* malayaite (SnCaSiO5): optB86b-vdW V/N 12.3 Å^3/atom; vs measured: volume 12.17 Å³/atom (diffraction)
* ScF3 (scandium trifluoride) (#221): DFT (PBEsol) V/N 16.2 Å^3/atom; vs measured: volume 16.15 Å³/atom (300 K, diffraction)
* LiOH (anhydrous lithium hydroxide) (#129): r2SCANh V/N 8.8 Å^3/atom; vs measured: volume 9.08 Å³/atom (diffraction)
* brannerite-type magnesium metavanadate: rev-vdW-DF2 V/N 11.3 Å^3/atom; vs measured: volume 11.28 Å³/atom (diffraction)
* Sn2P2S6 (tin hypothiodiphosphate) (#7): rVV10 V/N 23.6 Å^3/atom; vs measured: volume 22.86 Å³/atom (diffraction)
* C15 Ir2Y (#227): vdW-DF-cx V/N 17.6 Å^3/atom; vs measured: volume 17.75 Å³/atom (diffraction)
* rutile nickel difluoride: RPBE V/N 12.1 Å^3/atom; vs measured: volume 11.11 Å³/atom (diffraction)
* KCN (potassium cyanide) (#59): revPBE+D3 V/N 23.3 Å^3/atom